| Crystal | Symmetry | System | Functional | Remark | Ionization potential [eV] | experiment |
|---|---|---|---|---|---|---|
| TaNiO4 (110) | I41md, tetragonal | 4.6 Å thin film | r2SCAN+rVV10 | - | 7.73 | - |
| TiS3 | Cmcm, orthorhombic | nanosheet, thickness 1 layer | HSE06+D3 | - | 5.76 | - |
| Pt4HfS4Se6 | C2/m, monoclinic | nanosheet, 2-layer stack | optB88-vdW | - | 5.50 | - |
| HgRbF2Br (010) | P21/m, monoclinic | 4.8 Å thin film | LDA | - | 6.37 | - |
| ordered Cd0.6Zn0.4Te (010) | Cm, monoclinic | 4.5 Å thin film | PBEsol | - | 5.37 | - |
| ZrMoSe4 | Cm | sheet, 1 layer | optPBE-vdW | - | 5.99 | - |
| GeS | P3m1, trigonal | nanosheet, 5-layer stack | r2SCAN+rVV10 | doubtful: the smearing may have much effect on the result | 6.32 | GeS (orthorhombic (GeS-type, Pnma)): ionisation energy 5.7 eV (photoemission) |
| W2Mo3S2Se8 | Cm | sheet, 1 layer | r2SCAN+D3(BJ)-ATM | - | 5.55 | - |
| SnSr2 | - | (001) surface slab, thickness ≈ 10 Å, Eu substituted for the outermost Sr | HSE06 | - | 2.73 | - |
| ZnCs4As2 (11-20) | R-3m, rhombohedral | 15.4 Å thin film | r2SCAN | - | 2.37 | - |
| K2NaScF6 | - | (100) film, about 12 Å thick, with H for the outermost F | HSE06 | - | 5.47 | - |
| NiMg4O5 (100) | C2/m, monoclinic | 17.1 Å thin film | r2SCAN+rVV10 | - | 4.28 | - |
| Ca2LaTaO6 | C2/m | (010) surface, 8.8 Å film | HISS | doubtful: the cells may differ in a second way, such as a distortion that only some of them made, so their differences needn't come from the stated change | 7.54 | - |
| SrAsH (110) | P21/m, monoclinic | 9.5 Å thin film | HISS | - | 4.21 | - |
| BiYO4 (001) | P2/c, monoclinic | 8.2 Å thin film | r2SCAN | - | 7.55 | - |
| KCNSe | P21/c | (010) surface, 11.2 Å film | r2SCAN | doubtful: the cell isn't fully relaxed | 5.76 | - |
| FeRuP4 (110) | P2/m, monoclinic | 9.7 Å thin film | HISS | - | 5.23 | - |
| In2SrI4 (100) | C2/m, monoclinic | 18.2 Å thin film | LDA | - | 5.91 | - |
| BiMnS2Cl (010) | Pnma, orthorhombic | 3.8 Å thin film | PBEsol | not the ground state | 5.35 | - |
| monoclinic NaSbS2 (001) | C2/c, monoclinic | 14.2 Å thin film | r2SCAN | - | 4.87 | - |
| SrSiO3 (010) | Pna21, orthorhombic | 22.5 Å thin film | PBEsol | - | 5.57 | - |
| CrZnLa2O6 (11-20) | R-3, rhombohedral | 11.1 Å thin film | HSEsol | - | 6.37 | - |
| LiCaCoH6 | F-43m | (110) surface, 9.4 Å film | LAK | - | 5.25 | - |
| YbOBr | P4/nmm, tetragonal | nanosheet, thickness 1 layer | optB86b-vdW | 4f levels left out | 7.31 | - |